Cr₄Zn (No. 87) / r2SCAN / cell volume per atom: 11.7 Å^3/atom
AuIn₂ (No. 140) / optB86b-vdW / cell volume per atom: 22.4 Å^3/atom; vs lab value: AuIn2 (Fm-3m): volume = 22.91 Å³/atom (diffraction)
hexagonal zinc(II) selenide, +2% biaxial strain in the (11-20) plane / PET-OMat-S (machine-learned potential) / cell volume per atom: 24.3 Å^3/atom; vs lab value: unstrained ZnSe (P63mc): volume = 22.39 Å³/atom (diffraction)
MnPt₅ (No. 65), +2% biaxial strain in the (010) plane / r2SCAN / cell volume per atom: 15.3 Å^3/atom